First-principles data

Crystal & Space group & System & Theory & Calculated band gap [eV] & measured \\
\hline
Ir$_2$RhAl$_8$ & - & (001) film, approximately 11 Å thick, indexed in the ordered unit cell, with Pt on the outermost Al sites & GGA-PBEsol & 0.00 & - \\
Co$_3$Al$_4$ & R$\bar{3}$m, #166 & (0001) slab, d$_{slab}$ = 6.4 Å & r2SCAN meta-GGA & 0.00 & - \\
HfCuGe$_2$ & P4/nmm, #129 & (100) slab, d$_{slab}$ = 5.6 Å & r²SCAN+SOC & 0.00 & bulk HfCuGe2 (P4/nmm): band gap 0 eV (a metal, no gap) \\
CoAuSn$_4$ & P4/mmm, #123 & (101) slab, d$_{slab}$ = 3.7 Å & GGA-PBEsol & 0.00 & - \\
CuAl8 & - & (100) film, about 8 Å thick ({110} on the underlying cubic axes), with Co for the outermost Al & r2SCAN meta-GGA & 0.00 & - \\
Ba$_4$V$_2$Se$_5$S$_3$ & P1, #1 & - & r2SCAN meta-GGA & 0.00 & - \\
Ti$_2$CoNiGe$_2$ & Pmc2$_1$, #26 & - & HISS & 0.00 & - \\
Cu3Sn & Pm-3m & (111) surface, 4.4 Å film & HSE06 hybrid DFT & 0.00 & bulk Cu3Sn (Cmcm): band gap 0 eV (metallic, no gap) \\